CsLiZnF4 (P4/mmm, #123) by PBE => volume 17 Å³/atom
Ta6AlSiC4 (P-6m2, #187) by r²SCAN => density of states within about 0.4 eV of the Fermi level 0.311 states/eV per atom
HfSi3C3Sn (P3m1, #156) by rev-vdW-DF2 => density of states within about 0.2 eV of the Fermi level 0.339 states/eV per atom
Fe2Co6NiSi3 (I4/mmm, #139), -1% uniaxial strain along [100] by vdW-DF-cx => magnetic moment 1.0 μB/atom
HfTiO4 (Cm, #8), +2% uniaxial strain along [010], other dimensions held by PBE => computed band gap 3.0 eV [measured: HfTiO4 (orthorhombic, Pbcn): optical gap 3.42 eV (film, annealed, indirect allowed transition, XPS Hf:Ti 0.38:0.62, optical absorption)]
Pd4In (P-6m2, #187) by PBE => computed band gap 0.0 eV
W3Mo (Pm-3m, #221) by PBE => volume 16 Å³/atom
IrCu5 (R-3m, #166), at 6 GPa by WC => density of states within about 0.2 eV of the Fermi level 0.618 states/eV per atom
Hf2HgN2 (P4mm) by PW91 (remark: doubtful: it includes the strain energy of another functional's geometry) => formation energy -0.8 eV/atom
ReMoS4 (R3m) by LAK (remark: doubtful: it includes the strain energy of another functional's geometry) => formation energy -0.6 eV/atom
Ga2Al3P2As3 (R3m, #160), +2% uniaxial strain along [1-100] by MACE-MPA-0+D3(BJ) (machine-learned potential) => energy relative to the unstrained cell 2.813 meV/atom, uniaxial stress, positive in tension 2.094 GPa
SnWO5 (Pmm2, #25) by PBE => electron effective mass 0.49 m_e
CsCaH3 (Pm-3m, #221), +1% biaxial strain in the (111) plane by CHGNet 0.3.0 (machine-learned potential) => volume 20 Å³/atom
MgZnSSe (P3m1, #156), at 1.5 GPa by GLLB-SC => electron effective mass 0.22 m_e
θ-Al2O3, +3% biaxial strain in the (001) plane, other dimensions held by PBEsol (remark: without LO-TO splitting) => highest zone-center phonon 783 cm-1 [measured: unstrained Al2O3 (corundum, R-3c): highest zone-centre phonon 751 cm⁻¹ (ceramic, Raman backscattering)]
TiSiC2 (P63mc, #186) by PW91 => computed smallest direct gap 1.019 eV